Computed values

Calculations on MgSe2 in R-3m, rhombohedral with SCAN yield a calculated minimum direct band gap of 0.391 eV.
Calculations on RbTlCuAuI4 in C2, monoclinic (-1% axial strain in the [100] direction) with HSE12s (remark: doubtful: the k-points may have missed a band edge, or a crossing of bands) yield a calculated minimum direct band gap of 3.853 eV.
Calculations on CsNaCdS2 in I-4m2, tetragonal with HSE yield a calculated minimum direct band gap of 2.748 eV.
Calculations on LiTaOsPb in F-43m with GGA-PBEsol yield a calculated minimum direct band gap of 1.425 eV.
With PBEsol0, we obtain for Ca3Al2O6 in I4/mmm, tetragonal (pressure: 6 GPa) a calculated minimum direct band gap of 5.063 eV.
With DD-r2SCANH, we obtain for GeBi2Te4 in R-3m (on the lattice of SnBi2Te4) a calculated minimum direct band gap of 1.100 eV. Measurements on unstrained GeBi2Te4 (R-3m) find a band gap of 0.18 eV.
Calculations on ordered In0.5Ga0.5S0.5Se0.5 in P63mc, hexagonal with SG4 yield a calculated minimum direct band gap of 0.769 eV.
Calculations on wurtzite ZnSe in P63mc, hexagonal with r²SCAN yield a calculated minimum direct band gap of 1.921 eV. As measured, it has a band gap of 2.8 eV (wurtzite, 0 K, direct).
Calculations on Mg2Nb2O7 in C2/m, monoclinic with MS1 yield a calculated minimum direct band gap of 4.012 eV.
Calculations on ordered In0.6Ga0.2Al0.2P in Cm, monoclinic (pressure: 6 GPa) with DD-RSH-CAM yield a calculated minimum direct band gap of 2.447 eV.
Calculations on ordered Mg0.5Zn0.5O in C2/m, monoclinic (-3% axial strain in the [010] direction) with r²SCAN yield a calculated minimum direct band gap of 3.171 eV. In the lab, Mg0.5Zn0.5O (alloy, P63mc) shows a band gap of 4.5 eV (film).
Calculations on GaAl3Sb3As in Pmm2 with LAK yield a calculated minimum direct band gap of 1.014 eV.